Computed values

Zr2VAu (P4/mmm) by DFT-PBEsol => elastic stiffness constant C13 124.4 GPa, elastic stiffness constant C33 155.8 GPa, elastic stiffness constant C44 54.87 GPa, Hill-averaged Poisson ratio 0.390, longitudinal wave speed c_L in a polycrystal 4.348 km/s, v_t (polycrystal) 1.850 km/s
Ba3SiO5 (tribarium silicate) (I4/mcm, No. 140) by DFT-HSE06 => formation enthalpy -3.02 eV atom⁻¹
SnCd3SeTe3 (R3m, No. 160) by PBE0 => computed lowest direct bandgap 2.445 eV
C5H5BrNO4Re (P-1, No. 2), at 3 GPa by rVV10 => volume 10.8 Å³ per atom; vs experimental value: C5H5BrNO4Re (P-1) at ambient pressure: volume = 12.58 Å³/atom (293 K, diffraction)
L10 FePt (P4/mmm), +3% shear strain between [110] and [001] by TM => N(E) within ~0.2 eV of E_F 0.612 states/eV per atom, mean Fermi speed 5.319 10⁵ m/s, spin polarization P close to the Fermi level -39.06 %, largest single-site spin moment (m_max) 2.938 μB, strain energy per atom 4.875 meV/atom, shearing stress 3.841 GPa; vs experimental value: FePt (P4/mmm): ordered moment = 2.8 μB (for Fe, by neutron diffraction, on a bulk sample)
Ca2Fe2Cu (Immm, No. 71) by DFT-HSE06 (remark: not the ground state; doubtful: it relaxed to a cell whose proportions differ from the given one's by over 8%) => formation enthalpy 0.22 eV atom⁻¹
MgZn3Se4 (P-43m, No. 215) by LDA (VWN) => computed VBM–CBM gap 1.34 eV
K2TlNbO4 (I-42m, No. 121) by DFT-PBEsol => hole conductivity effective mass (directional harmonic mean) 2.060 m₀
HfScIr2 (P4_2/mmc, No. 131), +3.6% [100] uniaxial strain by DFT-PBEsol => strain energy per atom -6.152 meV/atom, applied uniaxial stress (σ > 0 for tension) 1.721 GPa
Zr3Co3Zn2Hg (Amm2) by DFT-HSE06 => computed VBM–CBM gap 0.00 eV
AlB2-type chromium diboride by WC => magnetic moment per atom 0.37 μB/atom
SrCaAg2AsP (P-3m1, No. 164), (0001)-plane biaxial strain: +3% by SevenNet-0 (machine-learned potential) => volume 23.9 Å³ per atom
C10H8Br2F2Sb2Pt (P-1, No. 2), (100)-plane biaxial strain: +2% by HSE06+D3 => volume 14.4 Å³ per atom
Zr3Pt2NiGe3 (P3m1, No. 156), lattice parameters set to Ti3Pt2NiGe3 values by DFT (LDA) => computed VBM–CBM gap 0.97 eV
CaSiCl6 (Fm-3m, No. 225) by DFT-r2SCAN => computed VBM–CBM gap 2.95 eV
hexagonal La2O3 (P-3m1), +1.2% shear strain between [0001] and [1-100] by TASK => computed VBM–CBM gap 5.21 eV; vs experimental value: unstrained La2O3 (P-3m1): band gap = 5.4 eV (single crystal, optical absorption edge)
Ta5CuAl4 (P4/mmm, No. 123) by SevenNet-l3i5 (machine-learned potential) => formation enthalpy -0.21 eV atom⁻¹
MoCu3RuNi3 (Amm2) by vdW-DF => N(E) within ~0.4 eV of E_F 1.049 states/eV per atom, spin polarization P close to the Fermi level -9.32 %, largest single-site spin moment (m_max) 0.791 μB
La5Y3Sb8 (R-3m, No. 166), (0001)-plane biaxial strain: +1.5% by vdW-DF3-opt1 => volume 32.4 Å³ per atom
Sc2InP (R-3m, No. 166) by GAM => formation enthalpy -0.56 eV atom⁻¹
CuCdHgGaTe4 (I-4, No. 82) by DFT-r2SCAN => m_e* 0.04 m₀
CaBePH (P3m1, No. 156) by r2SCAN+SOC => m_e* 0.54 m₀
Hf2Zr3N4 (P-3m1, No. 164) by DFT-r2SCAN => lattice parameter along the a axis 3.220 Å, cell length c 13.21 Å, theoretical density 9.609 g/cm^3, average nearest-neighbor distance ⟨d_NN⟩ 2.266 Å, shortest bond length from Hf to its first coordination sphere 2.228 Å, longest Hf bond length in the first coordination shell 2.252 Å
K4NiPdSe4 (C2/m, No. 12) by DFT-r2SCAN (remark: doubtful) => hole conductivity effective mass (directional harmonic mean) 2.697 m₀
BC2V6 (R-3, No. 148) by DFT-r2SCAN => N(E) within ~0.2 eV of E_F 0.714 states/eV per atom
Cu2CdSiS2Se2 (C2, No. 5) by DFT-HSE06 => incompressibility 68 GPa
Os4Ni5 (I4/mmm, No. 139) by r2SCAN+rVV10 => formation enthalpy 0.20 eV atom⁻¹
Pb2Cd2S3Se (Pmm2, No. 25) by DFT-PBEsol (remark: doubtful) => m_e* 0.33 m₀
NaSnF2Br (P2_1/m, No. 11) by r2SCANh => computed lowest direct bandgap 4.275 eV
FePt2Ni (P4/mmm, No. 123), (001)-plane biaxial strain: -0.75% by DFT-r2SCAN => lattice parameter along the a axis 3.826 Å, cell length c 3.672 Å, theoretical density 15.59 g/cm^3, average nearest-neighbor distance ⟨d_NN⟩ 2.652 Å, shortest bond length from Ni to its first coordination sphere 2.652 Å, longest Ni bond length in the first coordination shell 2.705 Å; vs experimental value: unstrained FePt2Ni (ferronickelplatinum, P4/mmm): a = 3.871, c = 3.635 Å, density = 15.39 g/cm³
AlRuO3 (Pm-3m, No. 221) by MACE-MPA-0 (machine-learned potential) => longitudinal wave speed c_L in a polycrystal 5.979 km/s, v_t (polycrystal) 1.735 km/s, θ_D^el 258.2 K
Tl2RhF6 (Fm-3m, No. 225), -1% [110] uniaxial strain by DFT-PBEsol => N(E) within ~0.2 eV of E_F 0.766 states/eV per atom, spin polarization P close to the Fermi level -89.24 %, largest single-site spin moment (m_max) 0.524 μB, strain energy per atom 0.076 meV/atom, applied uniaxial stress (σ > 0 for tension) -0.183 GPa